HSE06 gives BAl2InN3P (#38) (remark: doubtful: it includes the strain energy of another functional's geometry) a mixing energy relative to BAl3N3P and BIn3N3P in the Amm2 structure of -20.37 meV/atom. MACE-MPA-0 (machine-learned potential) gives Ru3ZrC (#221) a formation enthalpy of -0.3 eV/atom. r²SCAN gives GaAlCuAgTe4 (#82) a formation enthalpy of -0.4 eV/atom. r2SCAN0 predicts that RbBe4As3 (P4/mmm) (on the lattice of KBe4As3) has a calculated Eg of 2.0 eV. PBEsol predicts that SnSrF6 (#225) has a mean clamped-ion dielectric constant of 1.877, a direction-averaged n(0) of 1.370 and a Δn (ne − no) of 0.000. HISS predicts that AlMnMo (#107) has a calculated Eg of 0.0 eV. GFN1-xTB (tight binding) predicts that B8 AlAs (+2.4% biaxial strain in the (0001) plane) (remark: doubtful: it relaxed to a cell whose proportions differ from the given one's by over 8%) has a cell volume per atom of 17 A^3/atom. Experimentally, unstrained AlAs (F-43m) has a volume of 22.67 Å³/atom (diffraction). PBEsol gives ZnCuY (#63) a bulk modulus B0 of 86 GPa. HSE06 gives BaKSb (#129) a volumetric mass density of 3.311 g/cm³, an average distance from each atom to its closest neighbor of 3.441 Å, a lattice parameter a of 5.911 Å, a cell length c of 8.561 Å and a Ba-site bond length averaged over the 4 nearest neighbours of 3.464 Å. PET-OMat-S+D3(BJ) (machine-learned potential) gives Cu2TeI5Br (#1) a cell volume per atom of 33 A^3/atom. HISS predicts that Ba3LaO4 (C2/m) (-4.5% biaxial strain in the (001) plane) has an electronic DOS in a window of about ±0.2 eV centered on the Fermi energy of 0.211 states/eV per atom, a strain energy per atom of 46.70 meV/atom and a mean in-plane stress (negative in compression) of -8.960 GPa. HSE06 predicts that W3Te4 (P63/m) has an electronic DOS in a window of about ±0.4 eV centered on the Fermi energy of 0.420 states/eV per atom.